PBEsol predicts that MgSnSe2 (space group R-3m) has a volume of 24 A^3/atom. r2SCAN predicts that Cs4AuCuAs2 (space group C2/m) (P = 8 GPa) has a volume of 28 A^3/atom. HSE06 gives Ni2PdCu3P6 (space group R-3) a volume of 14 A^3/atom. r2SCAN+D4+SOC predicts that InGa2B2P5 (space group R3m) (P = 1.5 GPa) has a volume of 17 A^3/atom. r2SCAN+rVV10 gives LaRhBiO6 (space group P312) a volume of 14 A^3/atom. r2SCAN gives chalcostibite copper antimony disulfide ((001) in-plane biaxial strain of -0.8%) a volume of 21 A^3/atom. As measured, unstrained CuSbS2 (Pnma) has a volume of 20.70 Å³/atom (diffraction). MACE-MPA-0 (machine-learned potential) gives NbNiSn (space group F-43m) a volume of 18 A^3/atom. LDA gives MgVSn (space group P4/nmm) (P = 4 GPa) a volume of 18 A^3/atom.